| crystal | space group | system | theory | remark | result | observed |
|---|---|---|---|---|---|---|
| trigonal In4Al2P3As3 | P3m1 | - | PET-MAD-S 1.6 (machine-learned potential) | without LO-TO splitting | highest zone-center phonon 395 cm-1 | - |
| beta-AgGaO2 | - | ε_biax = +1% in the (100) plane | HSE06 | - | onset of strong absorption (10 per μm) 3.621 eV; reflectance at 589 nm 15.52 %; refractive index at 589 nm 2.283; extinction coefficient at 589 nm 0.177; refractive index at 193 nm 1.999; extinction coefficient at 193 nm 0.571 | - |
| Pd2Ni | I4/mmm | no spin | GGA-PBEsol | - | density of states within about 0.4 eV of the Fermi level 2.053 states/eV per atom; energy relative to the ferromagnetic start 95.09 meV per Ni atom | - |
| triclinic C4H4O2 | P-1 | at a pressure of 1 GPa | HSE06+D3 | - | computed smallest direct gap 5.312 eV | - |
| monoclinic Hf2PtGe | P21/m | ε_biax = +1% in the (001) plane | r²SCAN | - | density of states within about 0.2 eV of the Fermi level 0.564 states/eV per atom; energy relative to the unstrained cell 2.771 meV/atom; mean in-plane stress, positive in tension 2.222 GPa | - |
| MgZn2Cl6 | C2/m | -2.25% biaxial strain in the (001) plane, other dimensions held | r²SCAN | doubtful | hole mass (harmonic mean over directions) 1.103 m_e | - |
| triclinic C4H5BrClN3 | P-1 | at a pressure of 1.5 GPa | HSE06+D3(BJ) | doubtful | electron effective mass 3.42 m_e | - |
| CaPb2O5 | C2/c | - | GLLB-SC | - | electron effective mass 0.30 m_e | - |
| hexagonal Rn | P63/mmc | - | r2SCAN+rVV10 | - | volume 62.6 Å³/atom | - |
| Li2SiSO6 | R3 | - | LDA | - | volume 8.2 Å³/atom | - |
| trigonal CSi5 | P3m1 | - | r²SCAN | - | formation energy 0.25 eV/atom | - |
| trigonal Al3B3Sb4As2 | P3m1 | - | MS2 | - | formation energy 0.17 eV/atom | - |
| Co2In3 | P-3m1 | - | r²SCAN | doubtful | volume 17.9 Å³/atom | - |
| monoclinic Ni3AgSb2Bi | Cm | -1.5% uniaxial strain parallel to [001] | LDA | - | density of states within about 0.2 eV of the Fermi level 0.441 states/eV per atom | - |
| MnFeB8 | P2/m | - | HSE06 | - | formation energy 0.01 eV/atom | - |
| C17H13F3O5S | P-1 | at 2 GPa | HISS | - | computed smallest direct gap 2.491 eV; hole mass (harmonic mean over directions) 1.469 m_e | - |
| RuCoSi | P4/nmm | - | r²SCAN | doubtful | bulk modulus 224 GPa | - |
| Cd3SeTe2 | P-3m1 | - | BLYP | - | volume 29.2 Å³/atom | - |
| TiSn3S4Te4 | C2 | -1.5% biaxial strain in the (100) plane | PET-MAD-S 1.6 (machine-learned potential) | - | volume 27.3 Å³/atom | - |
| chalcopyrite CuAlS2 | I-42d | ε_biax = +0.5% in the (001) plane | r²SCAN | - | hole mass (harmonic mean over directions) 0.881 m_e; energy relative to the unstrained cell 0.240 meV/atom; mean in-plane stress, positive in tension 0.494 GPa | unstrained CuAlS2 (I-42d): hole mass 1.1 m_e (single crystal, heavy holes, topmost valence band V1, from exciton translation mass 1.0-1.3, exciton reflectivity analysis) |
| tetragonal GeS2 | I-42d | +2% (100) biaxial strain, out-of-plane dimension fixed | GLLB-SC | doubtful | electron effective mass 0.64 m_e | - |
| A15 Ta3Sn | - | at a pressure of 2 GPa | r2SCAN-L | - | density of states within about 0.2 eV of the Fermi level 1.117 states/eV per atom | - |
| tetragonal Li4NI | P4/nmm | - | rev-vdW-DF2 | - | lowest optical phonon at the zone centre (negative if imaginary) -208.4 cm⁻¹ | - |
| orthorhombic Nb11W | Cmmm | - | HSE06 | - | computed band gap 0.00 eV | - |
| monoclinic Cu7Sn3 | C2/m | -1.5% uniaxial strain parallel to [001] | GGA-PBEsol | doubtful: the k-mesh, or the interpolation on it, may be too coarse | energy relative to the unstrained cell 0.743 meV/atom; uniaxial stress, positive in tension -1.351 GPa | - |
| trigonal Nb3Al2Mo4 | P-3m1 | -3% uniaxial strain parallel to [1-100] | PET-MAD-S 1.6 (machine-learned potential) | - | energy relative to the unstrained cell 10.07 meV/atom; uniaxial stress, positive in tension -6.707 GPa | - |
| trigonal NaTlZn2P2 | P-3m1 | - | B3LYP | - | computed smallest direct gap 2.510 eV | - |
| tetragonal Mn2CoAl3 | P4/mmm | ε_biax = -1.5% in the (001) plane | rSCAN | - | magnetic moment 0.83 μB/atom | - |
| trigonal Mg4Cd4S7Se | P3m1 | same cell size and shape as Mg4Zn4S7Se | HSE06 | - | electron effective mass 0.23 m_e | - |
| cubic InS | Pm-3m | - | GGA-PBEsol | - | computed band gap 0.00 eV | InS (Pnnm): band gap 1.9 eV (single crystal, 300 K, optical measurements) |
| cubic Bi12TiO20 | I23 | - | HSE06 | - | formation energy -1.36 eV/atom | - |
| rhombohedral Rb2KCu3Sb2 | R-3m | - | HSE06 | - | computed smallest direct gap 1.889 eV; median energy of the optical transitions 3.931 eV | - |